Ti$_{2}$Pd$_{2}$Ag, (100) surface slab, film thickness ~15 Å, plane indexed on the ordered lattice, Cu replacing the outermost Pd atoms by GGA-PBEsol => average DOS within approximately ±0.2 eV of the Fermi level 1.056 states/eV per atom, spin polarisation near the Fermi level 9.28 %, highest spin moment of any atom 0.806 μB
Tl$_{2}$ZrBr$_{6}$(001) surface (C2/m), 12.2 Å slab by LAK (remark: doubtful: it includes the strain energy of another functional's geometry) => γ$_{surf}$ 0.09 J m-2
MgGaAlS$_{3}$Te (P1) by PET-OMat-S (machine-learned potential) => bulk modulus B 36 GPa
Ir2ZnGa (Fm-3m), Si substituting for Ga, 1 in 8 by r²SCAN => lattice parameter a 6.006 Å, average distance from the dopant site to its 8 nearest neighbors 2.542 Å, per-atom volume change ΔV/V$_{0}$ -0.553 %
Ca$_{3}$Ga$_{2}$Ge$_{2}$(100) surface (Immm), 10.1 Å slab by r²SCAN => average DOS within approximately ±0.2 eV of the Fermi level 0.699 states/eV per atom
TaGaOBr$_{3}$Cl (P1) by rev-vdW-DF2 => direction-averaged hole mass m$_{h}$ (harmonic mean) 0.731 mₑ, formation energy referenced to the C2 phases of TaGaOCl$_{4}$ and TaGaOBr$_{4}$ 1.042 meV atom⁻¹
Sr$_{2}$Ag$_{4}$BiSb$_{3}$ (C222), substitutional As impurity at the Sb site (As$_\text{Sb}$) (4-fold site), 1 in every 9 substituted by HSEsol (remark: doubtful) => average DOS within approximately ±0.4 eV of the Fermi level 0.207 states/eV per atom
TiCoCu$_{2}$ (Fmmm) by SevenNet-l3i5 (machine-learned potential) => single-crystal elastic constant C44 80.76 GPa, Poisson's ratio ν$_{H}$ in the Hill approximation 0.398, polycrystalline longitudinal sound velocity 5.081 km s⁻¹, v$_{t}$ (polycrystal) 2.089 km s⁻¹, Debye temperature Θ$_{D}$ from the average sound velocity 304.6 K
ScCuZrSe$_{4}$ (Imma), substitutional Cd impurity at the Sc site (Cd$_\text{Sc}$), 1 in every 4 substituted by r2SCAN+D3(BJ)-ATM => substitution energy 4.19 eV
MgSc$_{2}$SnO$_{6}$, (10$\bar{1}$0) surface slab, film thickness ~9 Å, plane indexed on the ordered lattice, Al replacing the outermost Sc atoms by r²SCAN => ionization potential 6.06 eV
YNiP$_{2}$ (I$\bar{4}$m2) by r²SCAN => average DOS within approximately ±0.4 eV of the Fermi level 0.322 states/eV per atom
ordered ZnSe$_{0.8}$Te$_{0.2}$ (Cm), substitutional Ga impurity at the Zn site (Ga$_\text{Zn}$) (next to 3 Se and 1 Te), 1 in every 15 substituted by MACE-MPA-0 (machine-learned potential) => substitution energy 0.71 eV
Ga$_{2}$Te$_{2}$Se (Cc) by PET-OMat-S+D3(BJ) (machine-learned potential) => average volume per atom 28.9 Å^3/atom
HfV2O7 (Pa-3), In substituting for Hf, 1 in 4 by r²SCAN => net spin magnetisation per cell 1 μB, highest spin moment of any atom 0.069 μB
ordered In$_{0.5}$Ga$_{1.5}$NSb(010) surface (Cm), 9.5 Å slab by r2SCAN+SOC => ionization potential 4.83 eV
FeCo$_{5}$Ni$_{12}$(100) surface (Cmmm), 10.4 Å slab by HSE => vacuum work function 4.37 eV
Ba$_{2}$BiNbO$_{6}$(010) surface (C2/m), 6.0 Å slab by HSE => computed VBM–CBM gap 4.31 eV [lab value: Ba2BiNbO6 (double perovskite, R-3): band gap 2.8 eV (film, 300 K, UV-vis-NIR absorption)]
Ba3LaSn2O9 (P-3m1), Ga substituting for Sn, 1 in 4 by HSE => substitution energy 2.40 eV
Te$_{4}$O$_{9}$ (R$\bar{3}$), substitutional Mg impurity at the Te site (Mg$_\text{Te}$) (6-fold site), 1 in every 8 substituted by rev-vdW-DF2 (remark: doubtful: the moment doesn't fit the electron count, so bands are partly filled on this k-mesh) => computed largest eigenvalue gap in the neighborhood of the Fermi level 1.817 eV, computed highest occupied to lowest unoccupied eigenvalue gap 0.000 eV
Cr3Se4 (P-1), V substituting for Cr (site 1 of 2), 1 in 12 by GGA-PBEsol => substitution energy -0.71 eV
Sb4SSe3Te2 (Cm), neutral S-on-Sb antisite (site 2 of 4), 30-atom cell by DFT-LDA => computed highest occupied to lowest unoccupied eigenvalue gap 0.000 eV
PdTe2 (Pnma), neutral Te vacancy (site 2 of 2), 24-atom cell, Te-rich by GGA-PBEsol => defect formation enthalpy ΔH$_{f}$ 1.37 eV
La$_{4}$MnOSe$_{6}$ (P6$_{3}$mc), substitutional S impurity at the Se site (S$_\text{Se}$) (5-fold site), 1 in every 12 substituted by r²SCAN => substitution energy -0.25 eV
Hf$_{3}$Ta$_{4}$C$_{7}$ (R$\bar{3}$m) by HSE (remark: doubtful: it includes the strain energy of another functional's geometry) => ΔE$_{f}$ -0.89 eV per atom
Ti5Sn4 (P63/mcm), neutral Sn vacancy (9-fold site), 36-atom cell, Ti-rich by GGA-PBEsol => defect formation enthalpy ΔH$_{f}$ 2.82 eV
InAl5 (P4/mmm), (110) surface, 6.3 Å film by HSE (remark: doubtful) => vacuum work function 4.46 eV
TiP$_{2}$O$_{6}$F$_{2}$ (P$\bar{3}$), nanosheet, 1-layer slab by HSE06+D3 => ionization potential 9.70 eV
Mg2AgInSe4 (Cm) by OFR2 (remark: doubtful) => direction-averaged hole mass m$_{h}$ (harmonic mean) 0.744 mₑ
HgSnS (P21/m), (010) surface, 6.0 Å film by rMS-RPBEl => computed VBM–CBM gap 0.97 eV
MgNiN (P4/mmm) by GGA-PBEsol => bulk modulus B 138 GPa
Hf$_{2}$NbVN$_{4}$ (Cm) by r²SCAN => average DOS within approximately ±0.4 eV of the Fermi level 0.248 states/eV per atom
CaLaAuCu (F$\bar{4}$3m), neutral antisite La on the Au sublattice (La$_\text{Au}$), periodic cell with 32 atoms by r²SCAN => average DOS within approximately ±0.4 eV of the Fermi level 0.711 states/eV per atom